MnB₄ (manganese tetraboride), film with its surfaces parallel to the (010) planes, about 11 Å thick; DFT-HSE06 (remark: doubtful); net moment 0.24 μB per atom
MgMn₅Se₆ in P-62m; DFT-HSE06; net moment 2.08 μB per atom
LaCrF6 in Fm-3m, (001) surface, 4.2 Å film; TASK; net moment 0.38 μB per atom
Co₂NiCu in I-4m2, (100) surface plane, 3.5 Å film; HSE12s; net moment 1.30 μB per atom
La2NiPtO6 in P21/c, (010) surface, 5.7 Å film; r2SCAN+rVV10; net moment 0.20 μB per atom
Rb₂NaMnO₄ in P2₁/m, (010) surface plane, 8.9 Å film; DFT-PBEsol; net moment 0.25 μB per atom
La₂Fe₃ in P-3m1, (10-10) surface plane, 3.5 Å film; PBEsol+SOC; net moment 1.01 μB per atom
RbLiRuF6 in P312; DFT-r2SCAN; net moment 0.22 μB per atom
Ga₇FeN in I4mm; DFT-HSE06; net moment 0.36 μB per atom
SrFeB in P4/nmm, (100) surface, 5.5 Å film; DFT-r2SCAN; net moment 0.57 μB per atom
Rb₂ReBr₆ in Fm-3m, (111) surface plane, 12.1 Å film; HISS (remark: not the ground state); net moment 0.33 μB per atom
Cr₂Pd₄AgAu in I4/mmm; HISS (remark: doubtful: the cells may be in different spin or electronic states, so their differences needn't come from the stated change); net moment 0.99 μB per atom
FeCoZn in I4mm; DFT-r2SCAN; net moment 1.53 μB per atom
CrPd₃Au in C2/c, (001) surface plane, 4.5 Å film; DFT-HSE06 (remark: not the ground state); net moment 0.80 μB per atom
La₅CS₄, film with its surfaces parallel to the (110) planes, about 13 Å thick ({210} on the underlying cubic axes), with Ce for the outermost La; DFT-PBEsol; net moment 0.10 μB per atom
Co3Pt3Ni2 in Immm; DFT-PBEsol; net moment 1.01 μB per atom
CoPt₂Cu, film with its surfaces parallel to the (110) planes, about 8 Å thick; DFT (LDA); net moment 0.66 μB per atom
Cr₂Ru₄BeSn in P4/mmm; DFT (LDA) (remark: doubtful); net moment 0.13 μB per atom
WRh₂Co in Ama2, (100) surface plane, 8.5 Å film; DFT-PBEsol; net moment 0.23 μB per atom
Ca₂VO₄ in Pbam; DFT-HSE06; net moment 0.14 μB per atom
FeNi₂ in Cmcm; DFT-r2SCAN; net moment 1.47 μB per atom [experiment: FeNi2 (alloy, Fm-3m): saturation moment per atom = 1.444 μB (2 K, SQUID)]
TaCo₃ in I4/mmm, (100) surface plane, 3.6 Å film; DFT-PBEsol; net moment 0.45 μB per atom
CrSnO4 in I-4m2, (100) surface, 3.8 Å film; DFT-PBEsol; net moment 0.33 μB per atom
Ca₂RuRhO₆ in C2/m, (110) surface plane, 11.9 Å film; WC; net moment 0.03 μB per atom
RaSr₂NiO₅ in Immm; DFT-HSE06; net moment 0.00 μB per atom
Fe5Co in P2/m; DFT-PBEsol; net moment 2.23 μB per atom
HfIrCoAl in F-43m; vdW-DF-cx; net moment 0.24 μB per atom
C14 HfFe₂, (10-10) surface plane, 12.6 Å film; DFT-r2SCAN; net moment 1.34 μB per atom
La₃CrAl₃Ge₂ in P-62m, (10-10) surface plane, 12.4 Å film; DFT-PBEsol; net moment 0.33 μB per atom
Ta₃Nb₄Mn in P4/mmm, (110) surface plane, 6.8 Å film; DFT-r2SCAN (remark: doubtful: the cells may be in different spin or electronic states, so their differences needn't come from the stated change); net moment 0.22 μB per atom
ScNbCo₂ in P4/mmm, (110) surface plane, 8.6 Å film; DFT-PBEsol; net moment 0.03 μB per atom
Fe3Si4 in C2/m, (001) surface, 4.4 Å film; DFT-HSE06; net moment 0.76 μB per atom